Simulation summary

Within PBEsol, VWCN (space group P3m1, No. 156) (uniaxially strained by -0.8% along [1-100]) is found to have an atomic volume of 9.5 Å³/atom. Ba2Pd4As3Sb (space group P-4m2, No. 115) was studied in PBEsol, where its atomic volume equals 21.2 Å³/atom. Ti3Co4Cu (space group R-3m, No. 166) was studied in PET-OMat-S (machine-learned potential), where its atomic volume equals 12.5 Å³/atom. Within rVV10, C20H16Br2 (space group P-1, No. 2) (biaxially strained by +1.5% in the (001) plane) is found to have an atomic volume of 10.4 Å³/atom. In the lab, unstrained C20H16Br2 (P-1) shows a volume of 10.60 Å³/atom (133 K, diffraction). CoB2SnO6 (space group R-3, No. 148) was studied in PET-OMat-S (machine-learned potential), where its atomic volume equals 10.0 Å³/atom. Within r2SCAN, Sr4PdCuZn2 (space group P-62m) is found to have an atomic volume of 33.1 Å³/atom. Within PBEsol, La4ZnAg2Ga (space group R3m, No. 160) (R3m atomic arrangement with 75% mixed pairs) is found to have an atomic volume of 26.0 Å³/atom. YCu2AlGa (space group I4mm, No. 107) was studied in PBEsol, where its atomic volume equals 16.8 Å³/atom. Within r2SCAN, BaO6Br2 (space group C2/c, No. 15) is found to have an atomic volume of 18.2 Å³/atom. As measured, it has a volume of 17.99 Å³/atom (diffraction). Within r2SCAN+rVV10, NbCoCu4 (space group F-43m, No. 216) (biaxially strained by -1.5% in the (001) plane) is found to have an atomic volume of 11.9 Å³/atom. CaMgPH (space group R-3m) was studied in HSE06, where its atomic volume equals 18.5 Å³/atom. Within PBEsol, TaNbSe8 (space group P422) is found to have an atomic volume of 22.0 Å³/atom. Pb3Mg2Se5 (space group R-3m, No. 166) (biaxially strained by +2% in the (11-20) plane) was studied in MACE-MPA-0 (machine-learned potential), where its atomic volume equals 26.9 Å³/atom. Within PET-OMAD-S (machine-learned potential), Sc6TeSe (space group Amm2, No. 38) (biaxially strained by +2% in the (001) plane) is found to have an atomic volume of 22.2 Å³/atom. AuCuBrI (space group P3m1, No. 156) was studied in PET-OMat-S (machine-learned potential), where its atomic volume equals 28.9 Å³/atom. Sn2PtSe6 (space group C2/m) (-2% biaxial strain in the (001) plane) was studied in r2SCAN+rVV10, where its atomic volume equals 24.2 Å³/atom. Si3Ge6C (space group R3m, No. 160) was studied in GFN1-xTB (tight binding), where its atomic volume equals 21.3 Å³/atom. Within rev-vdW-DF2, MgSbSe3 (space group R-3, No. 148) is found to have an atomic volume of 26.6 Å³/atom. Pb4HgO5 (space group I4/m, No. 87) was studied in PBEsol, where its atomic volume equals 17.0 Å³/atom. IrSn2 (space group Fm-3m, No. 225) was studied in MS1, where its atomic volume equals 21.2 Å³/atom. In experiments on it, the volume is 21.22 Å³/atom (diffraction). Within HSE06, Pb4CdS3Se2 (space group I4/mmm, No. 139) (uniaxially strained by -2.4% along [001]) is found to have an atomic volume of 26.4 Å³/atom. Within r2SCAN+rVV10, ZrPt3Se5Te3 (space group P3m1, No. 156) is found to have an atomic volume of 23.6 Å³/atom. Within HSE06, HfZrMoTiO8 (space group P222, No. 16) (uniaxially strained by -0.8% along [010]) is found to have an atomic volume of 10.5 Å³/atom. Within rev-vdW-DF2, CuAsSe4 (space group C2/m) is found to have an atomic volume of 20.1 Å³/atom. TiSiC2 (space group P63mc, No. 186) (uniaxially strained by +1.5% along [11-20]) was studied in r2SCAN, where its atomic volume equals 11.8 Å³/atom. W2Co3Ag3 (space group Amm2, No. 38) was studied in PBEsol, where its atomic volume equals 14.0 Å³/atom. Mg2Ni3O8 (space group C2/m) was studied in PBEsol, where its atomic volume equals 9.7 Å³/atom. Si7C (space group Pm, No. 6) (biaxially strained by +2% in the (100) plane) was studied in MACE-MPA-0 (machine-learned potential), where its atomic volume equals 18.3 Å³/atom. Within PBEsol, Hg2GaAlCl4 (space group Cm) is found to have an atomic volume of 27.9 Å³/atom. Ca4P2ClI (space group R-3m) was studied in BLYP, where its atomic volume equals 29.2 Å³/atom. Mo3S4Se2 (space group Cm, No. 8) was studied in HSE06+D3, where its atomic volume equals 18.5 Å³/atom. Sn3SeTe2 (space group I4/mmm, No. 139) (uniaxially strained by +1.5% along [001]) was studied in MS-B86bl, where its atomic volume equals 30.8 Å³/atom.